RbNiP3O9 (P-6c2) by DFT (r2SCAN) -> maximum local spin moment 1.770 μ_B
GeSi2O6 (C222, #21), under biaxial strain of +3.6% in the (100) plane by DFT (PBEsol) -> strain energy 19.25 meV atom⁻¹, mean in-plane stress σ∥ (positive = tensile) 6.057 GPa
zinc-blende HfC (F-43m) by PET-OMat-S (machine-learned potential) -> bulk modulus 153 GPa; vs measured: HfC (rock salt, Fm-3m): bulk modulus = 243 GPa (single crystal, from measured single-crystal elastic constants)
Co3Cu2 (Immm, #71), uniaxial ε_[100] = +1.6%, ε⊥ = 0 by MACE-MPA-0 (machine-learned potential) -> strain energy 2.444 meV atom⁻¹, axial stress under uniaxial loading (tensile positive) 4.197 GPa
BaMn2As2 (I4/mmm, #139), under biaxial strain of +2% in the (110) plane by DFT (PBEsol) -> net magnetic moment μ 0.00 μB per atom
InGaN2 (P-6m2) by DFT (PBEsol) -> formation energy from the elements -0.01 eV per atom
GaAl2As3 (I-4m2), +2% uniaxial strain along [001], other dimensions held by TASK -> hole effective mass (harmonic mean over directions) 0.246 m0
Tl3Mg (P63/mmc, #194) by DFT (LDA) (remark: doubtful) -> N(E) within ~0.2 eV of EF 0.445 states/eV per atom
Li8VO6 (R-3, #148), 2.5 GPa by DFT (PBEsol) -> average volume per atom 7.9 Å³/atom
GaB2N2As (P3m1), at 10 GPa by DFT (PBEsol) -> relative volume variation -4.727 %
WMoGe2Si2 (P4mm, #99) by r²SCAN+SOC -> N(E) within ~0.2 eV of EF 0.109 states/eV per atom
tetragonal CaTiO3 (I4/mcm) by DFT (r2SCAN) -> cell length a 5.372 angstrom, lattice parameter c 7.794 angstrom, theoretical density 4.014 g cm⁻³, mean distance to the closest neighbouring atom 2.046 angstrom, minimum first-shell coordination distance d_min of Ti 1.949 angstrom, maximum first-shell Ti–neighbour separation r_max 1.950 angstrom; vs measured: a = 5.498, c = 7.783 Å (298 K, diffraction); CaTiO3 (Pnma): density = 4.05 g/cm³
In4Te2SeS (P3m1, #156) by PET-OMat-S+D3(BJ) (machine-learned potential) (remark: without LO-TO splitting) -> ω_max(Γ) 234 cm-1
TaZrCN (P4/mmm) by PET-OMat-S (machine-learned potential) -> frequency of the lowest Γ-point optical mode (negative values denote imaginary frequencies) 171.9 cm-1
Sc2YN3 (Immm, #71) by DFT (r2SCAN) -> average volume per atom 12.5 Å³/atom
Mo2CoNiSi2 (R-3m, #166), +1.5% uniaxial deformation along [11-20] by DFT (LDA) -> N(E) within ~0.2 eV of EF 0.659 states/eV per atom